First-principles data

compound	symmetry	system	observed	theory	result
rhombohedral Mg3Zn2S3Se2	R3m, No. 160	under 3 GPa	-	HSE06	computed lowest direct band-gap energy E_dir 3.333 eV
tetragonal Sr2TiRuO6	I4/m, No. 87	under 10 GPa	-	PBEsol+DMFT	maximum PM-phase persistent d-shell moment 1.493 μ_B; largest instantaneous d-shell magnetic moment 1.956 μ_B
triclinic Cs2Bi2O5	P1, No. 1	[100] axis strained uniaxially by -1.5%	-	GW (G0W0@PBEsol)	computed lowest direct band-gap energy E_dir 2.783 eV
monoclinic TaTiGe2Si2	C2/m, No. 12	-	-	PBEsol	polycrystalline longitudinal sound velocity 6.087 km/s; aggregate shear-wave velocity V_S 3.658 km/s; Debye temperature from elastic constants 488.1 K
cubic ScTiCo4	F-43m, No. 216	-	-	r2SCAN	theoretical density 7.331 g/cm^3; average distance from each atom to its closest neighbor 2.495 angstrom; length of lattice vector a 6.677 angstrom; average nearest-neighbor distance at the 6-coordinate Co site 2.361 angstrom
rhombohedral CsTlBa2Br6	R3, No. 146	-	-	r2SCAN	ΔE_f -2.2 eV/atom
tetragonal SrRuO3	I4/mcm, No. 140	[001] axis strained uniaxially by +2%	-	r2SCAN	average strain perpendicular to the loading direction -0.601 %
cubic perovskite CsCdCl3	-	-	CsCdCl3 (6-layer polytype, P63/mmc): formation enthalpy -873 kJ/mol (powder, 298.1 K, solution calorimetry)	PBEsol	ΔE_f -1.6 eV/atom